Calculated properties

- Pb6SSe5 (#12): DFT (PBE) atomic volume 29.5 Å³ per atom
- ordered Hf0.4Ti0.6N (#139), +1.2% uniaxial strain along [001]: DFT (PBE) atomic volume 10.6 Å³ per atom
- Nd2TiAlO6 (#123): DFT (PBE) (remark: not the ground state) atomic volume 11.5 Å³ per atom
- D022 TaAl3 (#139): PET-MAD-S 1.6 (machine-learned potential) atomic volume 15.6 Å³ per atom; vs measured: volume 15.75 Å³/atom (293 K, diffraction)
- ordered TlCl0.5I0.5 (#166): r2SCAN meta-GGA atomic volume 38.0 Å³ per atom
- WNi (#123), -2.4% biaxial strain in the (001) plane: DFT (PBEsol) atomic volume 12.8 Å³ per atom
- Pt2SnTe6 (#164), -1% uniaxial strain along [1-100]: PBE+D3(BJ)-ATM atomic volume 26.2 Å³ per atom
- Mn3Fe3Si2 (#187): DFT-LDA (remark: doubtful) atomic volume 10.3 Å³ per atom
- Li (#229), started as bcc: MEAM (force field) atomic volume 22.0 Å³ per atom; vs measured: volume 21.63 Å³/atom (293 K, diffraction)
- ordered W0.5Mo0.5O2 (#8): PBE+D3(BJ) atomic volume 11.5 Å³ per atom
- ordered Al0.5Ga0.5P0.75As0.25 (#6), at 1.5 GPa: GFN1-xTB (tight binding) atomic volume 21.6 Å³ per atom
- HfMoN2 (#164), +2.25% uniaxial strain along [1-100]: DFT (PBEsol) atomic volume 10.8 Å³ per atom
- ZnSO4 (#216), at 4.5 GPa: DFT (PBE) atomic volume 19.2 Å³ per atom; vs measured: ZnSO4 (Pnma) at ambient pressure: volume 11.48 Å³/atom (diffraction)
- SrB6 (Pm-3m), -2.4% uniaxial strain along [110]: vdW-DF-C09 atomic volume 10.5 Å³ per atom
- BaSrTi2O6 (Fm-3m), -0.75% biaxial strain in the (111) plane: DFT (PBEsol) atomic volume 12.1 Å³ per atom
- t-HfO2, at 8 GPa: DFT (PBEsol) atomic volume 10.5 Å³ per atom; vs measured: HfO2 (P21/c) at ambient pressure: volume 11.53 Å³/atom (diffraction)